formula; space group; theory; remark; result; expt.
rhombohedral Zr2IrCo3; R-3m; PET-OMat-S (machine-learned potential); -; lowest ω_opt(Γ) (< 0 if imaginary) 70.52 cm-1; -
PH4Br; P4/nmm; rVV10; -; volume 13.0 Å³/atom; -
Pb4CdS3Se2; I4mm; DFT-r2SCAN; -; volume 26.7 Å³/atom; -
tetragonal BaO; P42/mnm; DFT-PBEsol; without LO-TO splitting; highest optical phonon frequency at Γ 386 cm-1; BaO (Fm-3m): highest zone-centre phonon = 146 cm⁻¹ (infrared TO mode)